Simulation summary

arsenic selenide (C2/m, No. 12), uniaxial [100] strain of +3%, laterally clamped | HISS | calculated band gap E$_g$: 1.32 eV; vs lab value: unstrained As2Se3 (amorphous): optical gap 1.76 eV (300 K, liquid quenched)
SrC6 (R-3m) | LDA | calculated band gap E$_g$: 0.00 eV; vs lab value: SrC6 (P63/mmc): band gap 0 eV (a metal, no gap)
CsYSnCl6 (P312) | DD-RSH-CAM | calculated band gap E$_g$: 6.44 eV
Hf$_6$MoWCo$_4$ (I4/mmm, No. 139), lattice fixed to that of Al$_6$MoWCo$_4$ | HSE06 | calculated band gap E$_g$: 0.00 eV
Ga$_3$B$_2$P$_5$ (R3m, No. 160), lattice fixed to that of Ga$_3$B$_2$As$_5$ | HSE06 | calculated band gap E$_g$: 1.36 eV
K$_2$PbSe$_2$O$_8$ (R$\bar{3}$m, No. 166) | EV93 | calculated band gap E$_g$: 4.16 eV
HfNb2MoO6 (R3), on the lattice of HfV2MoO6 | HSE06 (remark: doubtful: the cells may be in different spin or electronic states, so their differences needn't come from the stated change) | calculated band gap E$_g$: 0.00 eV
Li$_2$MgZnAs$_2$ (P$\bar{4}$m2, No. 115) | GAM | calculated band gap E$_g$: 0.82 eV
Ca2Au4ZnGaIn2 (C222) | r²SCAN | calculated band gap E$_g$: 0.00 eV
ZrAgPdAl (I$\bar{4}$m2, No. 119), lattice fixed to that of ZrRhPdAl | MS1 | calculated band gap E$_g$: 0.00 eV
ScCdNi$_4$ (F$\bar{4}$3m, No. 216) | r2SCAN+rVV10 | calculated band gap E$_g$: 0.00 eV
magnesium orthotitanate (P$\bar{3}$m1, No. 164) | CAM-B3LYP | calculated band gap E$_g$: 9.37 eV
Co2N (Pnnm), +5.4% shear strain between [001] and [100] | HSE06 | calculated band gap E$_g$: 0.00 eV
Mg$_2$Cd$_3$Se$_2$Te$_3$ (Imm2, No. 44), at 8 gigapascals | r2SCAN+D4 | calculated band gap E$_g$: 1.94 eV
NiAs-type SnCu (P63/mmc), +2.4% biaxial strain in the (10-10) plane | HSE06 | calculated band gap E$_g$: 0.00 eV
NiAu$_2$Sn$_2$ (P$\bar{6}$m2, No. 187) | LDA | calculated band gap E$_g$: 0.00 eV
K$_2$Li$_2$SSe (P4mm, No. 99) | HSE06 | calculated band gap E$_g$: 3.80 eV
C2InSiZr4 (P-6m2) | SCAN+rVV10 | calculated band gap E$_g$: 0.00 eV
Ta3GaC (Cmcm) | HSE03 | calculated band gap E$_g$: 0.00 eV
RbCdSb (P6$_3$/mmc, No. 194), lattice fixed to that of CsCdSb | r²SCAN | calculated band gap E$_g$: 0.28 eV
Mg$_2$V$_2$IBr$_7$ (Cm, No. 8) | r2SCAN+D3(BJ) (remark: not the ground state) | calculated band gap E$_g$: 2.19 eV
TaNbAsP (Pc, No. 7), ε$_{biax}$ = +1% in the (010) plane | PBEsol | calculated band gap E$_g$: 0.00 eV
MoOBr$_2$I$_2$ (C2/m, No. 12), ε$_{biax}$ = -0.75% in the (001) plane | HSE06 | calculated band gap E$_g$: 0.00 eV
In3Ga2As5 (I-4m2), on the lattice of In3Ga2P5 | r2SCANh | calculated band gap E$_g$: 1.35 eV
CaLa$_2$TiO$_6$ (C2/m, No. 12) | PBEsol | calculated band gap E$_g$: 3.06 eV
Ga$_2$SeTe$_2$ (Imm2, No. 44), at 2 gigapascals | mBJ | calculated band gap E$_g$: 1.68 eV; vs lab value: Ga2SeTe2 (defect zincblende with ordered vacancy planes, F-43m) at ambient pressure: band gap 1.22 eV (optical transmission and reflectance)
LuO$_3$ (Cmcm, No. 63), ε$_{biax}$ = +1% in the (001) plane | r²SCAN | calculated band gap E$_g$: 0.00 eV
Cu$_2$ZnGeTe$_4$ (I$\bar{4}$, No. 82), ε$_{biax}$ = +1% in the (110) plane | HISS | calculated band gap E$_g$: 0.98 eV
AsTaO$_4$ (Cm, No. 8) | DD-PBE0 | calculated band gap E$_g$: 4.30 eV
TiWC (Cm, No. 8) | LAK | calculated band gap E$_g$: 0.00 eV
cadmium diarsenide (I4$_1$22, No. 98), at 1.5 gigapascals | HSE06@PBE | calculated band gap E$_g$: 0.86 eV; vs lab value: CdAs2 (I4122) at ambient pressure: band gap 1.0 eV (approximate value, crystalline)
Sr$_2$AsI (R$\bar{3}$m, No. 166), +3% uniaxial deformation along [1$\bar{1}$00] | PBEsol | calculated band gap E$_g$: 1.32 eV